Calculations on Mn3FeIrPd3 (space group P4mm) with DFT-r2SCAN yield a shear modulus μ of 75 GPa and a Young's modulus (Y) of 194 GPa.

Calculations on WFe2Cu2S5 (space group P-1) with r²SCAN+rVV10 yield a largest atomic magnetic moment of 3.28 Bohr magnetons, a μ_0M_s of 0.01 T and a magnitude of the spin polarization at the Fermi level of 47 %.

Calculations on OsTlO3 (space group R-3) with DFT-HSE06 yield a calculated smallest direct gap of 2.03 eV.

With DFT-r2SCAN, we obtain for Os2RuO6 (space group P42/mnm) a lowest plasma frequency ω_p along any direction of 2.78 eV, a ħω_p (largest principal component) of 3.03 eV, an rms electron velocity at the Fermi level of 3.05 10⁵ m/s, a ρλ figure of merit of 18.3 10⁻¹⁶ Ω m², a resistivity–mean free path product along the most favorable axis of 17.2 10⁻¹⁶ Ω m² and a resistivity times electron mean free path along the axis where the product is largest of 21.1 10⁻¹⁶ Ω m².

Calculations on H2Si3CO5 (space group Cm) with r²SCAN+rVV10 yield a mass per unit volume of 1.78 g/cm^3 and an atomization energy per atom of 5.86 eV per atom.

Measurements on AgAlO2 (P63/mmc) find a volume of 11.09 Å³/atom (diffraction). Calculations on silver aluminate (AgAlO2) (space group P2/m) with DFT-r2SCAN yield an atomic volume of 15 Å³ per atom.

With DFT-r2SCAN, we obtain for Zr3Ti2Mn3 (space group R3m) a largest atomic magnetic moment of 3.07 Bohr magnetons, a μ_0M_s of 0.00 T, a magnitude of the spin polarization at the Fermi level of 0.00 % and an energy by which FM order is favored over the best competing order of -48 meV per magnetic atom.

Calculations on GaIr4Fe3 (space group P4/mmm) with DFT-r2SCAN yield an atomic volume of 14 Å³ per atom.

Calculations on GaBa2O3 (space group P1) with DFT-r2SCAN yield an atomic volume of 20 Å³ per atom.

Calculations on BeMn6Nb6Si3BP (space group P3) with DFT-r2SCAN yield a magnetic moment of 0.0 μ_B/atom.

With DFT-r2SCAN, we obtain for Pd4MnH (space group Cmmm) a formation energy from the elements of -0.3 eV per atom.

Calculations on NiCrC (space group P21/m) with DFT-r2SCAN yield a formation energy from the elements of 0.1 eV per atom.